DFT results

* YbCo₂ in Fd-3m, No. 227, biaxially strained by +3% in the (001) plane, cell otherwise fixed: PBEsol+SOC (remark: 4f moments left out) mean density of states in a window of roughly ±0.2 eV centred on EF 1.329 states/eV per atom, maximum spin magnetic moment on a single atom 1.433 Bohr magnetons, maximum on-site orbital magnetic moment (absolute value) 0.116 Bohr magnetons
* TaGa₂Al₃ in P-4m2, No. 115, constrained to the HfGa₂Al₃ lattice: DFT-PBEsol mean density of states in a window of roughly ±0.2 eV centred on EF 0.423 states/eV per atom
* hcp Ru: DFT (LDA) mean density of states in a window of roughly ±0.2 eV centred on EF 0.766 states/eV per atom, average band velocity magnitude at EF 6.787 10⁵ m/s
* Mn₃Pb in P6₃/mmc, No. 194: hybrid DFT (HSE06) mean density of states in a window of roughly ±0.2 eV centred on EF 0.461 states/eV per atom, spin polarization P close to the Fermi level -48.47 %, modulus of rigidity (Hill average) 30.35 GPa, polycrystalline Young's modulus (Hill) 76.24 GPa, C11 85.17 GPa, C12 42.85 GPa
* Pd₇Co in Fm-3m, No. 225: r²SCAN+rVV10 mean density of states in a window of roughly ±0.2 eV centred on EF 0.929 states/eV per atom, spin polarization P close to the Fermi level -59.24 %, maximum spin magnetic moment on a single atom 2.385 Bohr magnetons
* Pt₅Cu in P4/mmm, No. 123: WC mean density of states in a window of roughly ±0.2 eV centred on EF 1.507 states/eV per atom
* NbCo in P2/m, No. 10: LDA (VWN) mean density of states in a window of roughly ±0.2 eV centred on EF 1.181 states/eV per atom
* WC-type NbN in P-6m2, No. 187, at a pressure of 2.5 GPa: DFT-PBEsol mean density of states in a window of roughly ±0.2 eV centred on EF 0.124 states/eV per atom, modulus of rigidity (Hill average) 233.1 GPa, polycrystalline Young's modulus (Hill) 572.1 GPa, C11 619.8 GPa, C12 230.1 GPa, C13 156.6 GPa [measured: NbN (hexagonal epsilon-NbN, P63/mmc) at ambient pressure: shear modulus 200.5 GPa (ceramic, 300 K, ultrasonic interferometry); NbN (hexagonal) at ambient pressure: Young's modulus 480 GPa]
* SnGe₂C in R3m, No. 160, -1% (0001) biaxial strain: hybrid DFT (HSE06) mean density of states in a window of roughly ±0.2 eV centred on EF 0.020 states/eV per atom
* AgAuS₂ in C2/m, No. 12, +1% uniaxial strain parallel to [100]: DFT (r2SCAN) mean density of states in a window of roughly ±0.2 eV centred on EF 0.090 states/eV per atom
* LaHf₂Ni in P4/mmm, No. 123: HISS+SOC mean density of states in a window of roughly ±0.2 eV centred on EF 0.770 states/eV per atom
* Y2SbO2 in I4/mmm: SCAN+rVV10 mean density of states in a window of roughly ±0.2 eV centred on EF 0.123 states/eV per atom